trigonal Ge<sub>5</sub>Si<sub>2</sub>C in P3m1 was studied in LDA, where its density of electronic states g(E) within roughly 0.2 eV on either side of the Fermi level equals 0.079 states/eV per atom.

Within r²SCAN, brannerite-type ZnV2O6 in C2/m (-3.6% uniaxial strain along [010]) (remark: doubtful) is found to have an effective mass of electrons of 2.04 m_0.

Within HSE06@PBE, orthorhombic TaBiBa<sub>2</sub>O<sub>6</sub> in Pmm2 ((001) plane strained biaxially by +4.5%, remaining dimensions unchanged) is found to have a calculated direct band gap of 3.183 eV. In experiments on TaBiBa2O6 (R-3), the band gap is 3.2 eV (film, 40 nm, optical absorption).

rhombohedral MgGaInO<sub>4</sub> in R3m (under biaxial strain of -1.5% in the (0001) plane) was studied in GGA-PBEsol, where its static dielectric constant ε<sub>0</sub> equals 9.7.

HfZrS2Se2 in Pm (+1.6% uniaxial strain along [010]) was studied in PET-OMat-S+D3(BJ) (machine-learned potential) (remark: without LO-TO splitting), where its top zone-centre optical mode equals 305 cm-1.

rhombohedral AlGaP<sub>2</sub> in R3m (constrained to the GaAlAs<sub>2</sub> lattice) was studied in GGA-PBEsol, where its elastic stiffness constant C<sub>13</sub> equals 13.58 GPa, its elastic stiffness constant C<sub>33</sub> equals 121.6 GPa, its elastic stiffness constant C<sub>44</sub> equals 40.25 GPa, its ν<sub>H</sub> equals 0.153, its polycrystalline longitudinal sound velocity equals 6.138 km/s and its S-wave velocity of the polycrystalline material equals 3.929 km/s.

An ultrathin sheet of Al<sub>2</sub>TeI<sub>2</sub> was studied in revPBE, where its calculated VBM–CBM gap equals 0.00 eV.

tetragonal Cu<sub>2</sub>MgSe<sub>2</sub> in P-4m2 (+1% uniaxial strain parallel to [100]) was studied in GGA-PBEsol, where its cell volume per atom equals 19.2 Å³/atom.